Within DFT (r2SCAN), La6Ge3I5 (P-1) is found to have a N(E) within ~0.4 eV of EF of 0.248 states/eV per atom. Within BEEF-vdW, a substitutional As impurity at the Cu site in delafossite ScCuO2 (R-3m) (substitution level 1/7) is found to have a theoretical largest spacing between adjacent energy levels near the Fermi level of 1.162 eV and a theoretical energy gap between occupied and unoccupied states of 0.262 eV. In experiments on undoped ScCuO2 (3-layer polytype, R-3m), the optical gap is 3.88 eV (powder, UV-vis absorption spectra). The (111) surface of Se (Pm-3m) (12.9 Å film) was studied in vdW-DF3-opt1, where its surface energy γ equals 0.55 J/m². When Se (P3121) is measured, the mean surface energy is 0.291 J/m² (sessile drop). Within optB86b-vdW, Sb3Se4 (R-3m) is found to have a N(E) within ~0.2 eV of EF of 0.421 states/eV per atom.